C12H14N4 (P-1): calculated and measured properties

### Volume
| source | value | notes |
|---|---|---|
| r2SCAN+rVV10 | 7.85 Å³/atom | calculated |
| expt. | 8.25 Å³/atom | 100 K, diffraction |